Q: What does GGA-PBEsol give for the (11-20) face of CoNiCu (P3m1) (t_film = 4.9 Å)?
A: The near-Fermi-level density of states (DOS, window half-width ≈ 0.2 eV) is 1.161 states/eV per atom, the degree of spin polarisation around EF is -69.96 % and the largest atomic spin magnetic moment is 1.851 μ_B.

Task: estimate the r2SCAN+D3(BJ)-ATM result for ordered Hf0.5Ti0.5IrSi2 (Pm).
Answer: near-Fermi-level density of states (DOS, window half-width ≈ 0.4 eV) 0.459 states/eV per atom

Q: What does GGA-PBEsol give for Au substituting for Pt in RuPtAl2 (Fm-3m) (1 in 8)?
A: The energy of substitution is 1.96 eV.

Experimentally, Cd0.5Zn0.5S0.5Se0.5 (wurtzite, P63mc) has a band gap of 2.45 eV (film, 300 K, optical transmission).
Q: What does HSE06@PBE give for the (11-20) surface of CdZnSSe (R3m) (4.1 Å film)?
A: The calculated Eg (direct) is 3.184 eV.